Simulation summary

compound	space group	case	method	remark	result	observed
CeAg3Sb2	P-3m1	-	r2SCAN+SOC	-	net magnetization 0.2 μB per atom	-
Ag2ZnSnSeTe3	Cm	on the lattice of Ag2ZnSnSTe3	GGA-PBEsol	-	reflectance at 589 nm 30.09 %; optical constant n at 589 nm 3.234; extinction coefficient at 589 nm 0.760; optical constant n at 193 nm 1.415; extinction coefficient at 193 nm 2.167	-
Sc5Ga4	C2/m	-	r2SCAN+SOC	-	volume per atom 20 Å3/atom	-
Sb2AlP2As	I4/mmm	-	HSE	doubtful	N(E) within ~0.2 eV of EF 0.200 states/eV per atom	-
MgSbTe2I	C2/m	-	GGA-PBEsol	-	enthalpy of formation -0.6 eV per atom	-
ordered Ga0.5Al0.5Se	I4/mcm	-	HSE	-	calculated minimum direct band gap 0.686 eV	-
neptunium tetrabromide	I41/amd	-	PBEsol+U	-	maximum spin magnetic moment on a single atom 3.258 μB	-
C8H6N2O2Te4	P-1	+2% isotropic strain within the (010) plane	rVV10	-	volume per atom 15 Å3/atom	-
SrMg2Ag	Cmcm	-	GGA-PBEsol	doubtful: the k-mesh, or the interpolation on it, may be too coarse	N(E) within ~0.2 eV of EF 0.549 states/eV per atom	-
MgZnIn4Se8	R3m	-	GGA-PBEsol	-	enthalpy of formation -0.6 eV per atom	-
Ta4AuC2Sb	P-6m2	-	GGA-PBEsol	-	volume per atom 15 Å3/atom	-
Cd2Zn4S5Se	P3m1	-	PET-OMat-S (machine-learned potential)	without LO-TO splitting	highest phonon wavenumber at q = 0 (without LO–TO splitting) 318 1/cm	-
magnesium gallate	Pnma	-	HSE	-	calculated Eg 4.8 eV	-
IrNi3Ge2Si2	Pm	-	MACE-MPA-0 (machine-learned potential)	-	enthalpy of formation -0.4 eV per atom	-
K5PdAgO2	P4/mmm	ε_[001] = -1%, uniaxial	HSE	-	unit-cell parameter a 5.360 Å; lattice parameter c 9.201 Å; crystal density 2.775 g/cm3; mean NN distance 2.582 Å; distance from oxygen to the closest atom in its first coordination shell 2.054 Å; distance from oxygen to the furthest atom in its first coordination sphere 2.054 Å	-
Nb3Zr2W3	Immm	-	r²SCAN	-	distance from tungsten to the furthest atom in its first coordination sphere 3.538 Å	-
CaTi2O5	P-1	-	HSE	doubtful	electron effective mass m* 1.22 mₑ	-
2H-cesium nickel fluoride	-	in the ferromagnetic phase	HSE	-	maximum spin magnetic moment on a single atom 1.762 μB	CsNiF3 (P63/mmc): ordered moment 2.26 μB (for Ni, neutron diffraction)
tetragonal tungsten bronze K2LaNb5O15	P4/mbm	-3.6% isotropic strain within the (001) plane	DD-PBE0	-	calculated minimum direct band gap 3.763 eV	-
In2Ga2SeTe3	R3m	ε_biax = -3.6% in the (0001) plane, all other strains zero	r²SCAN	doubtful	N(E) within ~0.2 eV of EF 0.344 states/eV per atom; strain energy 23.88 meV atom⁻¹	-
HfWTi2Si4	Pmm2	-	GGA-PBEsol	-	unit-cell parameter a 3.031 Å; b 8.196 Å; lattice parameter c 4.889 Å; crystal density 7.798 g/cm3; mean NN distance 2.615 Å	-
Ga4BAs2Sb3	Imm2	-	r2SCAN-L	doubtful: it includes the strain energy of another functional's geometry	enthalpy of formation -0.1 eV per atom	-
Ag2MgI4	Cmmm	-	PET-OMAD-S+D3(BJ) (machine-learned potential)	-	volume per atom 29 Å3/atom	-
FeGa2	Fddd	-	r²SCAN	-	electron effective mass m* 4.50 mₑ	-
KZn2F5	Immm	-	GGA-PBEsol	-	enthalpy of formation -2.4 eV per atom	-
Cd5HgSTe5	Pmm2	-	r2SCAN+D3(BJ)	-	calculated Eg 0.7 eV	-
Ba2CoSeO6	Fm-3m	-	r²SCAN	-	crystal density 6.677 g/cm3; mean NN distance 2.065 Å; unit-cell parameter a 7.968 Å; mean distance between the cobalt site and the 6 closest atoms 2.148 Å	-
Cu2CoSn	F-43m	-	HSE	doubtful: it includes the strain energy of another functional's geometry	enthalpy of formation 0.3 eV per atom	-
BaSr2CaMg4Co4Ge8	I4/mmm	-	GGA-PBEsol	-	enthalpy of formation -0.2 eV per atom	-
Ag2CdSnTe4	I-42m	+2% uniaxial strain along [001]	MGGAC	-	onset of the high-absorption region (α ≥ 10/μm) 1.819 eV; reflectance at 589 nm 24.81 %; optical constant n at 589 nm 2.829; extinction coefficient at 589 nm 0.624; optical constant n at 193 nm 1.684; extinction coefficient at 193 nm 1.996	-
CrMn2Ir	Fm-3m	-	WC	doubtful	net magnetization 1.2 μB per atom	-
L12 CoPt3	-	ε_[001] = +0.5%, uniaxial	GGA-PBEsol	-	N(E) within ~0.2 eV of EF 1.374 states/eV per atom; average band velocity magnitude at EF 3.352 10⁵ m/s; spin polarization near the Fermi level -39.94 %; maximum spin magnetic moment on a single atom 1.906 μB; magnetocrystalline anisotropy energy (positive for an easy axis) 0.030 meV atom⁻¹; volumetric magnetocrystalline anisotropy Kmc (positive for easy axis, negative for easy plane) 0.343 MJ/m³	Co0.25Pt0.75 (alloy, disordered fcc, Fm-3m): magnetic anisotropy constant 0.25 MJ/m³ (perpendicular anisotropy energy, (111)-textured 200 Å-class film grown at 200 °C on Pt underlayer); unstrained CoPt3 (Cu3Au type, Pm-3m): ordered moment 1.64 μB (for Co, atomically ordered)